{"formula": "Sr2CaPt4Ga3", "sg": "P-4m2", "xc": "DFT-r2SCAN", "reflectance at a wavelength of 450 nm [%]": 37, "reflectance at a wavelength of 550 nm [%]": 49, "reflectance at a wavelength of 633 nm [%]": 52, "reflectance at a wavelength of 650 nm [%]": 54}
{"formula": "CaLa5Zn6", "sg": "Cmmm", "xc": "DFT-r2SCAN", "bulk modulus −V(∂P/∂V) [GPa]": 46.7}
{"formula": "Lu5Ga3", "sg": "P63/mcm", "xc": "DFT-r2SCAN", "Drude plasma frequency [eV]": 1.89, "rms Fermi velocity ⟨v_F²⟩^(1/2) [×10⁵ m/s]": 1.66, "resistivity–mean free path product (ρλ) [×10⁻¹⁶ Ω m²]": 26.8, "ω_p,min [eV]": 1.71, "Drude plasma energy (maximum over directions) [eV]": 1.97, "product of resistivity and electron mean free path along the most favourable axis [×10⁻¹⁶ Ω m²]": 26.4}
{"formula": "Ta12W", "sg": "R-3m", "xc": "DFT-r2SCAN", "volume-normalised absorption cross-section of a small spherical particle in water over 400–700 nm [μm²/μm³]": 11, "volume-normalised absorption cross-section of a small spherical particle in water over 700–1350 nm [μm²/μm³]": 3.1}
{"formula": "MgRh6In5", "sg": "Cmmm", "xc": "DFT-r2SCAN", "Drude plasma frequency [eV]": 4.48, "rms Fermi velocity ⟨v_F²⟩^(1/2) [×10⁵ m/s]": 7.97, "resistivity–mean free path product (ρλ) [×10⁻¹⁶ Ω m²]": 21.8, "ω_p,min [eV]": 4.30, "Drude plasma energy (maximum over directions) [eV]": 4.73, "product of resistivity and electron mean free path along the most favourable axis [×10⁻¹⁶ Ω m²]": 19.2}
{"formula": "CsH3", "sg": "Cmcm", "xc": "DFT-r2SCAN", "average net Bader charge per Cs atom [e]": 0.79, "average net Bader charge per H atom [e]": -0.26}
{"formula": "ferroelectric potassium dihydrogen phosphate", "xc": "DFT-r2SCAN", "cell volume per atom [Å³/atom]": 12.1, "expt.": "volume 11.85 Å³/atom (diffraction)"}
{"formula": "La4Ga2O9", "sg": "P21/c", "xc": "DFT-r2SCAN", "density-of-states mass of conduction electrons [mₑ]": 0.55, "effective DOS N_c (T = 300 K) [cm⁻³]": 1e+19, "gap to the next-higher conduction band [eV]": 0.68, "effective hole mass [mₑ]": 15, "m*_DOS,h [mₑ]": 14, "effective density of states for holes at T = 300 K [cm⁻³]": 1.3e+21}
{"formula": "YRh2Ga3", "sg": "Cmcm", "xc": "DFT-r2SCAN", "enthalpy of formation [eV per atom]": -0.81}
{"formula": "BiTi2TaO8", "sg": "C2/m", "xc": "r²SCAN shifted to the HSE06 gap", "threshold energy for direct absorption of 1 per micrometer [eV]": 3.74, "computed absorption threshold measured from the band-gap energy [eV]": 0.32, "threshold energy for direct absorption of 10 per micrometer [eV]": 4.22, "direct optical absorption coefficient α at λ = 589 nm [per μm]": 0.00, "limiting efficiency of a 0.5-micrometre-thick solar cell based on the direct absorption spectrum [%]": 0.5}
{"formula": "ordered ThSe0.25S0.75", "sg": "Cmmm", "xc": "DFT-r2SCAN", "minimum thorium–sulfur bond distance d_min [Å]": 2.83, "minimum thorium–selenium bond distance d_min [Å]": 2.95}
{"formula": "SnGeTe2", "sg": "Pm", "xc": "r²SCAN+rVV10", "E(VB) − E(VB−1) [eV]": 0.79}